Compound & Space group & System & measured & Functional & Remark & Result \\
\hline
K3Au2 & Pnma & - & - & DFT (PBE) & - & formation energy from the elements -0.24 eV atom⁻¹ \\
Ba2Ac3As4 (barium actinium arsenide) & R-3m, No. 166 & - & - & r2SCAN meta-GGA & - & ρ 5.85 g/cm^3; formation energy with respect to competing phases 15 meV atom⁻¹; cohesive energy Ec 4.45 eV atom⁻¹; electronic DOS g(EF) 0.24 per eV per atom \\
LaF3 & R-3c & - & LaF3 (P-3c1): cohesive energy = 6.13 eV per atom (heats of formation); LaF3 (phase not stated): density = 5.981 g/cm³ (single crystal, 111 K) & r2SCAN meta-GGA & - & ρ 5.79 g/cm^3; formation energy with respect to competing phases 153 meV atom⁻¹; cohesive energy Ec 6.00 eV atom⁻¹ \\
Al1 O8 S2 Tl1 & R-3m, No. 166 & - & - & r²SCAN+rVV10 & - & atomic volume 13.4 Å^3/atom \\
Al1 B3 O6 & P-1, No. 2 & - & - & r2SCAN meta-GGA & - & formation energy from the elements -2.71 eV atom⁻¹ \\
K2PdF4 (potassium palladium fluoride) & C2/m, No. 12 & - & - & r²SCANh & - & calculated direct band gap 3.80 eV; ρ 3.62 g/cm^3 \\
LiNiO2 (lithium nickel oxide) & P2/c, No. 13 & double counting: following, kelvin: 600 & - & PBEsol+DMFT at 600 K & - & magnetic-ion share of the DOS at whichever edge of that gap has the smaller share 1 % \\
Li2MnCuP2 (lithium manganese copper phosphide) & I-42d, No. 122 & - & - & r2SCAN meta-GGA & - & energy advantage of parallel spin alignment over the best alternative arrangement 81 meV per magnetic atom \\
spinel CoCr2O4 & Fd-3m, No. 227 & - & saturation moment per atom = 0.0257 μB (spinel) & r²SCAN+U+rVV10 & - & magnetic moment 0.43 μB/atom \\
K2CrCl6 (potassium chromium chloride) & I4/mmm, No. 139 & - & - & r²SCAN+U & the magnetic order is undecided & maximum atomic magnetic moment μ_max 2.12 Bohr magnetons; magnetisation μ0M 0.00 T; absolute DOS spin polarization at EF 0.0 %; energy advantage of parallel spin alignment over the best alternative arrangement -2 meV per magnetic atom \\
alpha-SrSi2 & - & - & SrSi2 (I41/amd): formation enthalpy = -120.9 kJ/mol (298 K, Knudsen effusion mass spectrometry and weight loss) & r²SCAN+rVV10 & - & formation energy from the elements -0.45 eV atom⁻¹ \\
Ag1 C1 N1 O1 & Cmcm, No. 63 & - & optical gap = 4.0 eV (optical) & HSE06 hybrid DFT & - & calculated energy band gap 3.33 eV \\
CaRu2Ge2 & I4/mmm & - & - & r2SCAN meta-GGA & - & bulk modulus B 113 GPa \\
C15 ThOs2 & - & - & - & r2SCAN meta-GGA & - & bulk modulus B 224 GPa \\
Cu1 Lu1 Se1 Te1 & P3m1, No. 156 & - & - & HSE06 hybrid DFT & - & calculated direct band gap 2.62 eV \\
Fe8N7 (iron nitride) & R-3m, No. 166 & - & - & r2SCAN meta-GGA & - & formation energy with respect to competing phases 68 meV atom⁻¹; electronic DOS g(EF) 0.31 per eV per atom \\